- BiO₄P(001) surface in Cmcm, d_slab = 3.6 Å: HSE06@PBE computed E_gap 4.53 eV; vs lab value: bulk BiO4P (P21/c): band gap = 3.92 eV (powder, diffuse reflectance)
- beta-GaSe in P6₃/mmc, two-dimensional structure, layer number N = 1: r2SCAN+D4 ionization potential 6.12 eV; vs lab value: GaSe (phase not stated): ionisation energy = 5.4 eV
- SnPS3 in R-3, sheet, 2 layers: LDA conduction band minimum below the vacuum level 4.22 eV
- 1T-HfS₂, two-dimensional structure, layer number N = 1: PBE ionization potential 6.38 eV
- ZrNbN₂ (zirconium niobium nitride) in P6̄m2, substitutional carbon impurity at the nitrogen site (C_N), 1 in every 18 substituted: PBE ΔE_sub 1.26 eV
- MgZnO2 in P-4m2: PBEsol+U frequency of the highest optical mode at Γ in the computed cell 537.9 cm^-1, mixing energy relative to ZnO and MgO in the F4̄3m structure -13.66 meV per atom
- WMo₂C₃ (tungsten molybdenum carbide) in P6̄m2, neutral tungsten vacancy (V_W), simulation box of 24 atoms: PBEsol density of electronic states g(E) within roughly 0.4 eV on either side of the Fermi level 0.299 states/eV per atom
- K2PdCl4 in P4/mmm, neutral Cl vacancy, 28-atom cell: PBE0@PBE computed electronic gap between occupied and empty levels 2.559 eV, net magnetic moment of the simulation cell (spin only) 1 μ_B, maximum spin magnetic moment on a single atom 0.589 μ_B